Within PET-MAD-S 1.6 (machine-learned potential), Bi2O2S in Pnnm (-0.5% uniaxial strain along [001]) is found to have an atomic volume of 18 Å3/atom. Sc2Te3 in P21/m was studied in SevenNet-0 (machine-learned potential), where its atomic volume equals 31 Å3/atom. In experiments on Sc2Te3 (Fddd), the volume is 29.41 Å³/atom (298 K, diffraction). Sn2Ge3 in R-3m was studied in PET-MAD-S 1.6 (machine-learned potential), where its atomic volume equals 28 Å3/atom. Within PET-OMAD-S (machine-learned potential), Pt3Pd in I4/mmm is found to have an atomic volume of 15 Å3/atom. Within MACE-MPA-0 (machine-learned potential), CaLa2YRu in P4/mmm is found to have an atomic volume of 35 Å3/atom. Within DFT-HSE06, Cs2SnHgBr6 in R-3 (+3.6% biaxial strain in the (0001) plane) is found to have an atomic volume of 39 Å3/atom. TiNbC2 in P-6m2 was studied in DFT-r2SCAN, where its atomic volume equals 13 Å3/atom. TiOs2Ge in Fm-3m was studied in DFT-HSE06, where its atomic volume equals 14 Å3/atom.